Simulation summary

Within HSE06, monoclinic manganese thiophosphate (MnPS3) (C2/m, No. 12) is found to have a calculated lowest direct bandgap of 3.062 eV and a highest spin moment of any atom of 4.444 Bohr magnetons. As measured, it has a band gap of 3.0 eV (monoclinic) and an ordered moment of 4.43 μB (monoclinic layered, antiferromagnetic, for Mn, neutron powder diffraction). Within HSE06, monoclinic GeSn2S3Se3 (Cm, No. 8) (on the lattice of ZrSn2S3Se3) is found to have a calculated lowest direct bandgap of 1.434 eV. Within HSE06, trigonal Sn2SSe3 (P3m1, No. 156) is found to have a calculated lowest direct bandgap of 1.579 eV. Within HSE06, GeZnO2 (P21/m) is found to have a calculated lowest direct bandgap of 2.504 eV. trirutile Al2TeO6 was studied in PBE, where its calculated lowest direct bandgap equals 1.758 eV. hexagonal Y2InGaO6 (P-6m2, No. 187) (+3% biaxial strain in the (0001) plane) was studied in PBE, where its calculated lowest direct bandgap equals 2.776 eV. rhombohedral PbMgSeTe (R3m, No. 160) was studied in PW91, where its calculated lowest direct bandgap equals 0.957 eV. Within HSE06, monoclinic Sc2InGaO6 (Cm, No. 8) is found to have a calculated lowest direct bandgap of 5.249 eV.